DFT results

## RbAlSe₂O₈ in P3̄
DFT-r2SCAN results
total magnetic moment per atom: 0.00 μ_B/atom

## GaN: GaN with 1 C, 1 O and 1 H added, and 2 Ga and 1 N removed, structure fa3dbe
Our DFT code (PBEsol) results
energy relative to the starting structure: -14.24 eV

## Ga₃Pd₂ in P3̄m1
DFT-r2SCAN results
calculated E_gap: 0.00 eV

## Yb₃KSi₅ in Cmcm
r²SCAN+rVV10 results
volume: 22.1 Å³ per atom

## Ca3Mg4Si4 in Pm
DFT-r2SCAN results
E_f: -0.27 eV per atom

## 3R-copper(I) gallium oxide, interstitial H atom (Hᵢ)
the study of a defect (r²SCAN, against HSE06's band edges) results
defect formation energy at mid-gap under the most favorable growth conditions: 1.72 eV

## GdOCl in P4/nmm
DFT-r2SCAN results
E_f: -3.38 eV per atom
experimental value: formation enthalpy = -980.7 kJ/mol, or -3.388 eV/atom (powder, average of published experimental values)

## Si: the Si(001) surface with 3 Al and 1 O added, structure e4788a
Our DFT code (PBEsol) results
energy relative to the starting structure: -0.33 eV

## TlCo₂Lu in Pmma, (001) facet
RPBE results
RPBE adsorption energy of C: 3.20 eV
RPBE-calculated adsorption energy E_ads for CH₃: 0.81 eV
RPBE adsorption energy of C relative to that of CH₃: 2.39 eV

## Th₄Bi₂LiTe₃ in R3̄m
r²SCAN+rVV10 results
total magnetic moment per atom: 0.00 μ_B/atom

## Au5Ga in P63/mcm, (21-30) surface
DFT-r2SCAN results
E_surf: 0.75 J/m^2

## +0.5%-strained InP with Cd doping of 1×10¹⁵ cm⁻³
VASP (r²SCAN) results
binding energy Eb: 43.3 meV
root-mean-square radius √⟨r²⟩: 2.38 nm